Calculated properties

| Crystal | Symmetry | Case | measured | Method | Result |
|---|---|---|---|---|---|
| CrPCl | P3m1 | - | - | rev-vdW-DF2 | largest spin moment on one atom 2.346 μB |
| CaAgCoF$_{6}$ | P$\bar{3}$1c | - | - | PBE+U | largest spin moment on one atom 3.240 μB |
| Cr2F3Cl3 | - | sheet, +2.4% uniaxial strain in its plane, at right angles to a shortest lattice vector, other dimensions held | - | DFT (PBE) | largest spin moment on one atom 3.052 μB |
| Lu$_{2}$Ni$_{3}$Si$_{5}$ | Ibam | - | - | DFT (PBE) | largest spin moment on one atom 0.000 μB |
| K2NiF4-type K$_{2}$MnF$_{4}$ | - | - | ordered moment 4.54 μB (K2NiF4 type, single crystal, for Mn, 4.2 K, neutron scattering) | PBEsol+U | largest spin moment on one atom 4.688 μB |
| VO$_{2}$ | Pbca | - | - | DFT (PBEsol) | largest spin moment on one atom 1.048 μB |
| MgEuAg | Pnma | - | - | PBE+U | largest spin moment on one atom 6.760 μB |
| AgCrS$_{2}$ | R3m | uniaxially strained by -1% along [0001] | AgCrS2 (R3m): ordered moment 2.66 μB (for Cr, at 1.5 K, by neutron diffraction, on a powder) | r2SCAN meta-GGA | largest spin moment on one atom 3.044 μB; energy relative to the unstrained cell 0.818 meV/atom; uniaxial stress, positive in tension -1.400 GPa |
| SrCo$_{3}$O$_{4}$ | Pm$\bar{3}$m | - | - | HSE06 hybrid DFT | largest spin moment on one atom 2.732 μB |
| CsRbMn2F10 | Pmc21 | - | - | r2SCAN meta-GGA | largest spin moment on one atom 2.800 μB |
| AgAuV$_{2}$O$_{4}$ | Ama2 | - | - | r2SCAN meta-GGA | largest spin moment on one atom 1.830 μB |
| Li$_{3}$Ga$_{3}$VO$_{8}$ | C2/m | - | - | PBE+U | largest spin moment on one atom 0.990 μB |